Crystal	Symmetry	Case	Method	Remark	Atomic volume [Å3/atom]	measured
Li3In	Fm-3m	at 3 GPa	DFT (r2SCAN)	-	16.6	-
Ta2O5	C2/m	-1% biaxial strain in the (100) plane	SevenNet-0 (machine-learned potential)	doubtful: it relaxed to a cell whose proportions differ from the given one's by over 8%	18.6	unstrained Ta2O5 (Pmmm): volume = 12.73 Å³/atom (diffraction)
BaGeSb	P-6m2	-	HSE03	-	33.3	-
orthorhombic-II hafnium oxide	-	-	hybrid DFT (HSE06)	-	9.9	HfO2 (P21/c): volume = 11.53 Å³/atom (diffraction)
Cd2SnSiP4	I-42m	-	MACE-MPA-0 (machine-learned potential)	-	24.1	-
TiCu2Al	Fm-3m	+1.6% biaxial strain in the (001) plane	DFT (LDA)	-	13.0	unstrained TiCu2Al (Fm-3m): volume = 13.66 Å³/atom (diffraction)
Ir₅Ti	#65	-	PET-OMat-S (machine-learned potential)	-	14.6	-
GaGeSb	#164	-	DFT (LDA)	-	26.1	-
RbKBr2	Fm-3m	-	DFT (LDA)	-	29.8	-
CoHfNiZr	#38	-	hybrid DFT (HSE06)	-	15.9	-
PtSSe₃Ti	#156	-	BEEF-vdW	doubtful: it relaxed to a cell whose proportions differ from the given one's by over 8%	23.7	-
B₈CaNb₂Zr	#71	-	PET-OMat-S (machine-learned potential)	-	10.1	-
C54 titanium digermanide	#70	under biaxial strain of -2% in the (100) plane	MS-PBEl	-	15.3	unstrained TiGe2 (Fddd): volume = 15.97 Å³/atom (diffraction)
Br₂I₃InK₄	#12	-	DFT (r2SCAN)	-	41.1	-
Al₂AsSb	#156	-	DFT (r2SCAN)	-	26.1	-
Sn6STe5	P-3m1	at 2 GPa	SG4	-	28.2	-
ZrRu2Si	Fm-3m	-	DFT (r2SCAN)	-	14.8	-
C₂MoTi	#160	-	HSE03	-	10.1	-
Pb₄SSe₂Te	#160	at a pressure of 2 GPa	mBEEF	-	28.8	-
RuTi₅	#123	-	vdW-DF3-opt2	-	16.0	-
F₅K₄Rb	#12	-	DFT (r2SCAN)	-	19.5	-
AlAuCu	#156	-	MACE-MPA-0 (machine-learned potential)	-	15.0	-
Au₃Cs₃P₂	#166	+1.5% strain applied along the [11-20] axis	DFT (PBEsol)	-	31.1	-
BiSbSe3	R3m	at 3 GPa	DFT (LDA)	-	25.1	-